First-principles data

We ran PBE0@PBE on an ultrathin sheet of GaS (isotropic in-plane strain of +3%) and found that its E_vac − E_VBM is 7.0 eV.
Measurements on SnO2 (P42/mnm) find a volume of 11.91 Å³/atom (diffraction). We ran CHGNet 0.3.0+D3(BJ) (machine-learned potential) on SnO₂ (P6₃/mmc) and found that its average volume per atom is 29 A^3/atom.
We ran MACE-MPA-0 (machine-learned potential) on SnMnBa₂O₆ (P-3m1) and found that its elastic constant C11 is 121.6 GPa, its elastic constant C12 is 40.64 GPa, its elastic constant C13 is 17.58 GPa, its elastic constant C33 is 195.9 GPa and its elastic constant C44 is -0.55 GPa.
When IrTiO₄ (I-4m2) is calculated with revPBE, the calculated bandgap energy is 0.0 eV.
When NiMn₃N (Pm-3m) is calculated with PET-OMat-S (machine-learned potential), the average volume per atom is 11 A^3/atom.
When MgZnO2 (P4/mmm) (+3% biaxial strain in the (001) plane, other dimensions held) is calculated with PET-OMat-S+D3(BJ) (machine-learned potential), the frequency of the lowest Γ-point optical mode (negative values denote imaginary frequencies) is 158.0 cm-1.
We ran HSE06@PBE on La₂Si₃O₉ (P6₃/m) (remark: doubtful) and found that its calculated direct gap Eg,dir is 6.954 eV.
We ran rigid-ion Morse (force field) on ZrGeO₄ (Cmmm) and found that its Voigt–Reuss–Hill shear modulus is 135.3 GPa, its Young's modulus (Voigt–Reuss–Hill average) is 348.6 GPa, its νH is 0.288, its polycrystalline longitudinal elastic wave velocity vl is 8.932 km s⁻¹, its polycrystalline transverse sound velocity is 4.870 km s⁻¹ and its θD from the mean sound velocity is 725.9 K.
When BiMgCaF (P4/nmm) is calculated with HSEsol, the calculated bandgap energy is 1.1 eV.
Experiment gives unstrained AlAs (F-43m) a shear modulus of 42.4 GPa and a Young's modulus of 116 GPa. We ran GFN1-xTB (tight binding) on wurtzite AlAs (at the lattice parameters of GaAs) and found that its Voigt–Reuss–Hill shear modulus is 25.37 GPa, its Young's modulus (Voigt–Reuss–Hill average) is 60.82 GPa, its elastic constant C11 is 70.43 GPa, its elastic constant C12 is 18.60 GPa, its elastic constant C13 is 9.40 GPa and its elastic constant C33 is 87.16 GPa.
We ran PBE+D3(BJ) on ReMo₂TiS₈ (Imm2) (uniaxially strained by +1% along [100]) and found that its longest Ti bond length in the first coordination shell is 2.431 Å and its mean ε_trans is -0.186 %.
As measured, GeTe (amorphous) at ambient pressure has an optical gap of 0.7 eV (298 K, Tauc extrapolation, optical absorption). We ran WC on rocksalt GeTe (external pressure of 4 GPa) and found that its calculated bandgap energy is 0.0 eV.